Simulation summary

Task: estimate the HSE06 hybrid DFT result for a neutral missing Si atom (next to 1 Si and 3 Sn) in cubic ordered Sn0.375Si0.625 in P-43m, No. 215 (32-atom cell) (remark: doubtful).
Answer: M_tot per cell 0.500 Bohr magnetons and largest on-site spin moment 0.055 Bohr magnetons

Q: What does MACE-MPA-0 (machine-learned potential) give for orthorhombic ZnSiN2 in Pna21?
A: The mean atomic volume is 11 Å³ per atom.

Q: What does AM05 give for monoclinic Ni3Al4 (001) in C2/m, No. 12 (13.7 Å film)?
A: The electron work function is 4.2 eV.

Task: estimate the r2SCAN meta-GGA result for a Lu-on-La substitution in anti-ThCr2Si2-type La2BiO2 (25% Lu).
Answer: a-axis lattice constant 4.008 Å, lattice parameter c 14.02 Å, average bond length at the dopant site (4 nearest neighbors) 2.199 Å and lattice volume change on a per-atom basis -4.612 %

Task: estimate the r2SCAN+D3(BJ) result for ZnTe (110) (15.0 Å film).
Answer: ionization potential 5.4 eV
Measurements on the (110) surface of ZnTe (F-43m) find an ionisation energy of 5.76 eV ((110) face).

Task: estimate the DFT (PBEsol) result for a neutral interstitial O atom in Pt (27-atom cell).
Answer: greatest distance moved by any host atom 0.240 Å

Q: What does PET-OMAD-S (machine-learned potential) give for hexagonal La3ScGe3 in P-6m2, No. 187 (remark: doubtful: it relaxed to a cell whose proportions differ from the given one's by over 8%)?
A: The elastic modulus C44 is 32.59 GPa, the ν (Hill average) is 0.319, the aggregate compressional wave velocity VP is 3.784 km/s, the transverse elastic wave velocity in the polycrystal is 1.951 km/s and the elastic Debye temperature θD is 216.9 K.

Task: estimate the DFT (PBE) result for orthorhombic ordered InSe0.5S0.5 in Pmn21, No. 31 (remark: without LO-TO splitting).
Answer: top zone-centre optical mode 295 cm^-1

Q: What does DFT (PBE) give for orthorhombic WFeCo2P2 (100) in Pmn21, No. 31 (3.6 Å film)?
A: The net magnetic moment μ is 0.5 Bohr magnetons per atom.

Q: What does DFT (PBE) give for tetragonal Sn2Pb2SeS3 in I4/mmm, No. 139 (remark: doubtful: it includes the strain energy of another functional's geometry)?
A: The alloy formation enthalpy from the P4/mmm parent compounds SnPbSe2 and SnPbS2 is 4.030 meV per atom.

Q: What does DFT (PBEsol) give for orthorhombic TiWSi4 (110) in F222, No. 22 (6.1 Å film)?
A: The surface energy σ is 2.7 J/m².

Task: estimate the SCAN result for a Bi-on-Sn substitution (next to 3 Ge and 1 Sn) in trigonal Sn3Ge2Si in P3m1, No. 156 (1 in 12) (remark: doubtful: it includes the strain energy of another functional's geometry).
Answer: ΔE_sub 0.8 eV